Calculated properties

Experimentally, undoped SrSnO3 (Pnma) has a band gap of 3.93 eV. When lutetium substituting for strontium (LuSr) in perovskite SrSnO₃ (Pnma) (sublattice concentration 1/8) is calculated with HSE06, the theoretical max. energy gap near EF is 3.284 eV and the theoretical HOMO-LUMO energy gap ΔEHL is 0.000 eV.

We ran TPSSh on neutral interstitial sulfur (Sᵢ) in Zn₇S₅SeTe (R3m) (42-atom simulation cell) and found that its theoretical max. energy gap near EF is 1.887 eV and its theoretical HOMO-LUMO energy gap ΔEHL is 1.887 eV.

We ran HSE06 on sulfur substituting for tellurium (STe) (next to 2 Mo and 1 W) in WMo₃Se₆Te₂ (Pm) (sublattice concentration 1/4) and found that its theoretical max. energy gap near EF is 1.262 eV and its theoretical HOMO-LUMO energy gap ΔEHL is 1.262 eV.

We ran DD-r2SCANH on RbH₂SeI (Pmma) and found that its theoretical max. energy gap near EF is 6.169 eV and its theoretical HOMO-LUMO energy gap ΔEHL is 6.169 eV.

When a neutral oxygen vacancy (VO) in MgSnC₂O₆ (R3̄) (40-atom simulation cell) is calculated with DSH, the theoretical max. energy gap near EF is 5.100 eV and the theoretical HOMO-LUMO energy gap ΔEHL is 5.100 eV.

When a neutral magnesium vacancy (VMg) (site 1 of 3) in Mg₃Cd₂Zn₂O₇ (Cm) (42-atom simulation cell) is calculated with BEEF-vdW, the theoretical max. energy gap near EF is 1.172 eV and the theoretical HOMO-LUMO energy gap ΔEHL is 0.000 eV.

We ran r2SCAN on MgCN₂ (R3̄m) and found that its theoretical max. energy gap near EF is 4.245 eV and its theoretical HOMO-LUMO energy gap ΔEHL is 4.245 eV.

When tin substituting for arsenic (SnAs) in Ag₃AsS₄ (I4̄2m) (sublattice concentration 1/5) is calculated with LDA, the theoretical max. energy gap near EF is 0.215 eV and the theoretical HOMO-LUMO energy gap ΔEHL is 0.000 eV.

When gold substituting for tantalum (AuTa) in double perovskite Sr₂AlTaO₆ (sublattice concentration 1/4) is calculated with r2SCAN (remark: doubtful), the theoretical max. energy gap near EF is 2.072 eV.

When B₆P₂AsSb₃ (P3m1) is calculated with HISS, the theoretical max. energy gap near EF is 1.232 eV and the theoretical HOMO-LUMO energy gap ΔEHL is 1.232 eV.

When sulfur substituting for oxygen (SO) (3-fold site) in AgPd₂AuO₄ (P2/m) (sublattice concentration 1/12) is calculated with LC-ωPBE+SOC (remark: doubtful), the theoretical max. energy gap near EF is 5.285 eV and the theoretical HOMO-LUMO energy gap ΔEHL is 5.285 eV.

As measured, AgGaTe2 (chalcopyrite, I-42d) has a band gap of 1.31 eV (300 K, direct). We ran HSE06 on AgGaTe₂ (P4̄m2) and found that its theoretical max. energy gap near EF is 0.512 eV and its theoretical HOMO-LUMO energy gap ΔEHL is 0.512 eV.

When arsenic substituting for tellurium (AsTe) (site 2 of 4) in Cd₇Se₃Te₄ (P1) (sublattice concentration 1/8) is calculated with r2SCAN, the theoretical max. energy gap near EF is 0.790 eV and the theoretical HOMO-LUMO energy gap ΔEHL is 0.000 eV.

When undoped CaO (Fm-3m) is measured, the band gap is 6.9 eV (direct, from optical data). We ran evGW0@r2SCAN on cadmium substituting for calcium (CdCa) in lime (CaO) (sublattice concentration 1/16) and found that its theoretical max. energy gap near EF is 5.806 eV and its theoretical HOMO-LUMO energy gap ΔEHL is 5.806 eV.

We ran r2SCAN on Pb₃Cd₅S₆Te₂ (Cm) and found that its theoretical max. energy gap near EF is 1.282 eV and its theoretical HOMO-LUMO energy gap ΔEHL is 1.282 eV.

When a neutral H vacancy in NaCu2H2Se2O10 (C2/m) (34-atom cell) is calculated with r2SCAN, the theoretical max. energy gap near EF is 1.670 eV and the theoretical HOMO-LUMO energy gap ΔEHL is 0.085 eV.

When C substituting for N (next to 2 Ga and 2 In) in In2Ga2AlN5 (Cm) (1 in 25) is calculated with r2SCAN, the theoretical max. energy gap near EF is 0.645 eV and the theoretical HOMO-LUMO energy gap ΔEHL is 0.645 eV.

As measured, Sr2FeTaO6 (alloy, Pnma) has a band gap of 2.08 eV (nanostructure, diffuse reflectance). When the neutral hydrogen interstitial (Hᵢ) in Sr₂FeTaO₆ (Fm3̄m) (30-atom simulation cell) is calculated with HSE12s (remark: not the ground state), the theoretical max. energy gap near EF is 1.177 eV, the theoretical HOMO-LUMO energy gap ΔEHL is 1.177 eV, the total magnetization of the cell is 14 μB and the highest spin magnetic moment among all atomic sites is 4.340 μB.

Experiment gives MgZn2O3 (alloy, P63mc) a band gap of 3.99 eV (film, optical transmission). We ran mBEEF on a neutral magnesium vacancy (VMg) in MgZn₂O₃ (Pmn2₁) (48-atom simulation cell) and found that its theoretical max. energy gap near EF is 1.995 eV and its theoretical HOMO-LUMO energy gap ΔEHL is 0.000 eV.

We ran r2SCAN on Cd₃Zn₄Se₇ (R3) and found that its theoretical max. energy gap near EF is 1.427 eV and its theoretical HOMO-LUMO energy gap ΔEHL is 1.427 eV.

When Ga₂Se₂Te (I4₁md) is calculated with HSE06, the theoretical max. energy gap near EF is 2.637 eV and the theoretical HOMO-LUMO energy gap ΔEHL is 2.637 eV.

We ran DSH on mercury substituting for bismuth (HgBi) in Bi₂Si₃O₉ (P6₃/m) (sublattice concentration 1/4) and found that its theoretical max. energy gap near EF is 3.163 eV, its total magnetization of the cell is 1 μB and its highest spin magnetic moment among all atomic sites is 0.187 μB.

When a neutral selenium vacancy (VSe) (site 1 of 2) in RbCrSe₂ (R3m) (28-atom simulation cell) is calculated with HSE06 (remark: doubtful), the theoretical max. energy gap near EF is 0.834 eV.

When alpha-RbN₃ is calculated with HSE06, the theoretical max. energy gap near EF is 5.520 eV and the theoretical HOMO-LUMO energy gap ΔEHL is 5.520 eV.